| crystal | space group | system | method | result | lab value |
|---|---|---|---|---|---|
| ZrSe₂ | P6̄m2 | 2D sheet, 1 ML | HSE06+D3 | valence band maximum below the vacuum level 7.0 eV | ZrSe2 (P-3m1): ionisation energy = 6.12 eV (single crystal, (001) face, photoemission) |
| TiZr₄Hf₂N₇ | Cm | neutral vacant zirconium site (site 4 of 4), 42-atom simulation cell | r2SCAN | avg. 1NN radial relaxation around the defect (+ outward, − inward) 0.068 Å; max. displacement of host atoms 0.096 Å | - |